{"compound": "HfSnO4", "space_group": "I41/a", "method": "HSE06@PBE", "calculated E_g (direct) [eV]": 4.535}
{"compound": "CuPt-ordered AlInP2", "method": "HSE06", "calculated E_g (direct) [eV]": 2.494, "lab value": "In0.5Al0.5P (zincblende random alloy, F-43m): smallest direct gap = 2.6 eV (film, low-temperature optical absorption)"}
{"compound": "CuAu-ordered InGaSb2", "space_group": "P-4m2, No. 115", "system": "at 1.5 GPa", "method": "r2SCAN+rVV10", "calculated E_g (direct) [eV]": 0.161, "lab value": "Ga0.5In0.5Sb (alloy, F-43m) at ambient pressure: band gap = 0.43 eV"}
{"compound": "BiSbSe2Te", "space_group": "R3m, No. 160", "system": "+1.5% biaxial strain in the (0001) plane, other dimensions held", "method": "r2SCAN+D3(BJ)", "calculated E_g (direct) [eV]": 0.798, "lab value": "unstrained BiSbSe2Te (alloy, R-3m): band gap = 0.16 eV (300 K, onset of infrared transmittance)"}
{"compound": "CaMg2Sb2 (calcium magnesium antimonide)", "space_group": "P-3m1, No. 164", "method": "PBE0@PBE", "calculated E_g (direct) [eV]": 2.606}
{"compound": "m-HfO2", "system": "-3% uniaxial strain along [001]", "method": "HSE06@PBE", "calculated E_g (direct) [eV]": 6.188, "lab value": "unstrained HfO2 (monoclinic, P21/c): smallest direct gap = 5.61 eV (powder, 300 K, diffuse reflectance)"}
{"compound": "AlInGa4P4As2", "space_group": "Cm", "system": "+2% biaxial strain in the (100) plane, other dimensions held", "method": "PBEsol", "calculated E_g (direct) [eV]": 0.836}
{"compound": "Ti2AgNaRb2O6", "space_group": "C2, No. 5", "system": "+6.75% shear strain between [001] and [010]", "method": "r²SCAN", "calculated E_g (direct) [eV]": 2.882}
{"compound": "Na2Cs2Sb2O5", "space_group": "Cm, No. 8", "method": "HSE06@PBE", "calculated E_g (direct) [eV]": 3.909}
{"compound": "InGaAl2N4 (indium gallium aluminum nitride)", "space_group": "Pm, No. 6", "method": "HSE06@PBE", "calculated E_g (direct) [eV]": 2.719}
{"compound": "AlGaAs2", "space_group": "P-4m2", "system": "-1.6% biaxial strain in the (001) plane", "method": "HSE06@PBE", "calculated E_g (direct) [eV]": 1.991}
{"compound": "InPS4", "space_group": "I-4, No. 82", "system": "-2% biaxial strain in the (001) plane", "method": "RPBE+D3(BJ)", "calculated E_g (direct) [eV]": 2.433, "lab value": "unstrained InPS4 (I-4): band gap = 3.44 eV"}
{"compound": "CdSSe4", "space_group": "Pmn21", "method": "PBE+D3(BJ)", "calculated E_g (direct) [eV]": 0.592}
{"compound": "SrMg2PAs", "space_group": "P4mm", "method": "r²SCAN", "calculated E_g (direct) [eV]": 2.111}
{"compound": "ZnTe", "space_group": "F-43m", "system": "+1% biaxial strain in the (001) plane, other dimensions held", "method": "HSE06@PBE", "calculated E_g (direct) [eV]": 1.769, "lab value": "unstrained ZnTe (F-43m): band gap = 2.26 eV"}
{"compound": "AlBN2", "space_group": "Amm2, No. 38", "method": "PBE+D3(BJ)", "calculated E_g (direct) [eV]": 2.641}